Q: What does HSE12s give for Zn substituting for Pt in Pt2NiAl3 in P-4m2 (1 in 8)?
A: The density of states N(E) averaged over approximately E_F ± 0.4 eV is 0.376 states/eV per atom.

Task: estimate the LDA result for manganese-site nickel in CoMn3 in P63/mmc (on 1 of 18 sublattice sites).
Answer: density of states N(E) averaged over approximately E_F ± 0.4 eV 1.123 states/eV per atom

Task: estimate the HSE06 result for the neutral selenium vacancy (next to 1 Ga and 3 Mn) in CuGaMn4Se8 in I-4m2 (28 atoms per supercell).
Answer: density of states N(E) averaged over approximately E_F ± 0.4 eV 0.278 states/eV per atom, DOS spin polarization near E_F 99.72 %, net spin magnetization integrated over the cell 32 Bohr magnetons and largest on-site spin moment 4.333 Bohr magnetons

Q: What does SOGGA give for Nb4Ni3PtSi8 in I-42m?
A: The density of states N(E) averaged over approximately E_F ± 0.4 eV is 0.543 states/eV per atom and the ΔH_mix relative to NbNiSi2 (P4/nmm) and NbPtSi2 (P4/nmm) is -7.250 meV atom⁻¹.

Q: What does r2SCAN+SOC give for platinum-site iridium in PdPt2Si4 in R-3m (on 1 of 8 sublattice sites)?
A: The density of states N(E) averaged over approximately E_F ± 0.4 eV is 0.304 states/eV per atom.

Q: What does rev-vdW-DF2 give for scandium-site zirconium (6-fold site) in CoGeSc2Si in C2/m (on 1 of 12 sublattice sites)?
A: The density of states N(E) averaged over approximately E_F ± 0.4 eV is 0.662 states/eV per atom.

Q: What does r2SCAN+D3(BJ)-ATM give for a neutral W vacancy (6-fold site) in Ta2W2S7Te in P1 (24-atom cell) (remark: doubtful: the cell, or its vacuum, may be too small for this result)?
A: The density of states N(E) averaged over approximately E_F ± 0.4 eV is 0.317 states/eV per atom.

Q: What does rVV10 give for a neutral selenium interstitial in PtSe10Sn4 in P-3m1 (45 atoms per supercell) (remark: doubtful: the cells may differ in a second way, such as a distortion that only some of them made, so their differences needn't come from the stated change)?
A: The density of states N(E) averaged over approximately E_F ± 0.4 eV is 0.255 states/eV per atom.

Q: What does PBEsol give for boron-site gallium in BCaPt3 in P-6m2 (on 1 of 6 sublattice sites)?
A: The density of states N(E) averaged over approximately E_F ± 0.4 eV is 0.245 states/eV per atom.

Q: What does rev-vdW-DF2 give for a neutral silicon antisite on the germanium site (site 2 of 2) in C3Ge2Si4Sn in P3m1 (30 atoms per supercell)?
A: The density of states N(E) averaged over approximately E_F ± 0.4 eV is 0.142 states/eV per atom.

Task: estimate the r2SCAN+D3(BJ)-ATM result for a neutral In vacancy in TiVInC in P63mc (32-atom cell) (remark: doubtful: the cells may be in different spin or electronic states, so their differences needn't come from the stated change).
Answer: density of states N(E) averaged over approximately E_F ± 0.4 eV 0.513 states/eV per atom and net spin magnetization integrated over the cell 5.299 Bohr magnetons

Task: estimate the r²SCAN result for tin-site indium in Se6SnTaTi in P3m1 (on 1 of 4 sublattice sites).
Answer: density of states N(E) averaged over approximately E_F ± 0.4 eV 0.370 states/eV per atom

Q: What does r²SCAN give for strontium-site hafnium (14-fold site) in Al6Sr5 in P-6m2 (on 1 of 20 sublattice sites)?
A: The density of states N(E) averaged over approximately E_F ± 0.4 eV is 0.513 states/eV per atom.

Task: estimate the PBEsol result for LaY2Ni2Au2 in P-1.
Answer: density of states N(E) averaged over approximately E_F ± 0.4 eV 0.703 states/eV per atom and ΔH_mix relative to La3Ni2Au2 (C2/m) and Y3Ni2Au2 (C2/m) 13.37 meV atom⁻¹

Task: estimate the PBEsol result for nickel-site gold in FeMnNiPt in Imm2 (on 1 of 8 sublattice sites).
Answer: density of states N(E) averaged over approximately E_F ± 0.4 eV 1.282 states/eV per atom, DOS spin polarization near E_F -1.52 %, net spin magnetization integrated over the cell 1.799 Bohr magnetons and largest on-site spin moment 2.974 Bohr magnetons

Task: estimate the HSE03 result for platinum-site iridium (6-fold site) in Ga4Pt13Y6 in Im-3m (on 1 of 26 sublattice sites).
Answer: density of states N(E) averaged over approximately E_F ± 0.4 eV 0.276 states/eV per atom

Task: estimate the r²SCAN result for silicon-site gallium in LaRhSi in P213 (on 1 of 8 sublattice sites).
Answer: density of states N(E) averaged over approximately E_F ± 0.4 eV 0.493 states/eV per atom

Task: estimate the r²SCAN result for a neutral magnesium interstitial in Ca5Mg in P-62m (36 atoms per supercell).
Answer: density of states N(E) averaged over approximately E_F ± 0.4 eV 1.032 states/eV per atom

Task: estimate the r2SCAN+rVV10 result for HfN4NbTa2 in P3m1.
Answer: density of states N(E) averaged over approximately E_F ± 0.4 eV 0.229 states/eV per atom

Task: estimate the HSE06 result for S substituting for As in rock-salt InAs in Fm-3m (1 in 16) (remark: doubtful).
Answer: density of states N(E) averaged over approximately E_F ± 0.4 eV 0.436 states/eV per atom

Q: What does r2SCAN+SOC give for gallium-site mercury in Ga2ScY2 in P4/mbm (on 1 of 12 sublattice sites)?
A: The density of states N(E) averaged over approximately E_F ± 0.4 eV is 0.899 states/eV per atom.

Task: estimate the PBEsol result for Zn substituting for Au in LaAu2Ge2 in I4/mmm (1 in 10).
Answer: density of states N(E) averaged over approximately E_F ± 0.4 eV 0.278 states/eV per atom

Task: estimate the HISS result for 1T-titanium ditelluride.
Answer: density of states N(E) averaged over approximately E_F ± 0.4 eV 0.233 states/eV per atom

Q: What does TM give for a neutral Si vacancy (site 1 of 3) in Ca2TiPt3Si4 in P-4m2 (40-atom cell)?
A: The density of states N(E) averaged over approximately E_F ± 0.4 eV is 0.493 states/eV per atom.

Task: estimate the PBEsol result for Cu2Sb-type MnAlGe in P4/nmm.
Answer: density of states N(E) averaged over approximately E_F ± 0.4 eV 0.560 states/eV per atom, DOS spin polarization near E_F -41.14 % and largest on-site spin moment 1.757 Bohr magnetons
As measured, MnAlGe (P4/nmm) has an ordered moment of 1.4 μB (powder, for Mn, neutron diffraction).

Q: What does HSE12s give for neutral hydrogen in an interstitial position in GeHf2 in P-62m (27 atoms per supercell)?
A: The density of states N(E) averaged over approximately E_F ± 0.4 eV is 0.310 states/eV per atom.

Q: What does r²SCAN give for AlTi2Zn in P4/mmm?
A: The density of states N(E) averaged over approximately E_F ± 0.4 eV is 0.879 states/eV per atom.

Task: estimate the PBEsol result for a neutral molybdenum antisite on the tin site in Mo3Sn2V3 in R32 (32 atoms per supercell).
Answer: density of states N(E) averaged over approximately E_F ± 0.4 eV 0.638 states/eV per atom

Q: What does EV93 give for Zn substituting for Mg (4-fold site) in Mg2ScCu in P4mm (25% Zn)?
A: The density of states N(E) averaged over approximately E_F ± 0.4 eV is 0.608 states/eV per atom.

Task: estimate the r²SCAN result for an arsenic substitutional (11-fold site) in omega-phase titanium (on 1 of 36 sublattice sites).
Answer: density of states N(E) averaged over approximately E_F ± 0.4 eV 1.043 states/eV per atom

Q: What does PBEsol give for Hf8NbC6 in C2/m?
A: The density of states N(E) averaged over approximately E_F ± 0.4 eV is 0.482 states/eV per atom and the ΔH_mix relative to Hf3C2 (R-3m) and Nb3C2 (R-3m) is 2.835 meV atom⁻¹.

Q: What does mBEEF give for niobium-site zirconium (site 2 of 2) in CN4Nb3Ta2 in P-6m2 (on 1 of 12 sublattice sites)?
A: The density of states N(E) averaged over approximately E_F ± 0.4 eV is 0.348 states/eV per atom.